We ran r2SCAN+rVV10 on K4GeSe4 [P-421c] and found that its enthalpy of formation is -1.1 eV per atom.
When tetragonal Sr3Al2O6 [I4/mmm] (gap: HSE06, wavelength: 589, thickness: 500) is calculated with an independent-particle absorption spectrum (r2SCAN, shifted to HSE06's gap), the calculated energy of the absorption threshold above the fundamental gap is 0.98 eV, the n(589 nm) is 1.82 and the birefringence at 589 nm is 0.026. In the lab, Sr3Al2O6 (Pa-3) shows a refractive index of 1.728 (powder, at 589 nm, grain immersion).
We ran r2SCAN+U on neutral V_{O} in betaII-Li2CoSiO4 (O-rich) and found that its formation energy E_f is 5.9 eV.
We ran r2SCAN+rVV10 on tetragonal HgSnBi2 [I-42d] and found that its volume is 38 Å3/atom.
We ran r²SCAN on a tetragonal VNi(1 0 1) slab [P4/mmm] (no spin) and found that its surface energy σ is 2.8 J/m^2.
We ran RPBE on an orthorhombic Sn3Se(1 1 1) slab [Pmm2] and found that its surface energy σ is 0.2 J/m^2.
We ran r²SCAN on Zr3InC2 [P63/mmc] and found that its density ρ is 6.86 g/cm3, its formation energy with respect to competing phases is -14 meV atom⁻¹, its cohesive energy (E_coh) is 6.69 eV per atom and its D(E_F) is 0.25 per eV per atom.
When neutral V_{Y} in orthorhombic YCoSn [Pnma] is calculated with r²SCAN, the vacancy-induced change in total magnetic moment is 0.38 Bohr magnetons.
When Pt2Sb3Te [P-3m1] is calculated with r2SCAN+rVV10, the net spin moment is 0.0 μB/atom.
When double perovskite Ba2ScTaO6 is calculated with r2SCAN+rVV10, the shear elastic modulus is 106 GPa and the modulus of elasticity in tension is 263 GPa.
We ran r²SCAN on the (001) surface of ZrTiGe [P4/nmm] and found that its surface energy σ is 1.7 J/m^2.
We ran r²SCAN on GdGa2 [P6/mmm] and found that its site magnetic moment (max.) is 7.17 Bohr magnetons, its J_s is 0.00 T, its unsigned degree of spin polarisation at E_F is 0.00 % and its energy of the lowest non-ferromagnetic order relative to the ferromagnetic state is -9 meV per magnetic atom.
We ran r²SCAN on neutral V_{Cu} in stannite Cu2ZnSiTe4 [I-42m] (Cu-rich) and found that its formation energy E_f is 0.1 eV.
When tetragonal Sr2TaO4 [I4/mmm] is calculated with r2SCAN+rVV10, the net spin moment is 0.0 μB/atom.
When CaMn2F6 [P42/mnm] is calculated with HSE, the calculated smallest valence-to-conduction band separation at the same k-point is 5.44 eV.
We ran r²SCAN on orthorhombic CrO3 [Ama2] and found that its net spin moment is 0.0 μB/atom.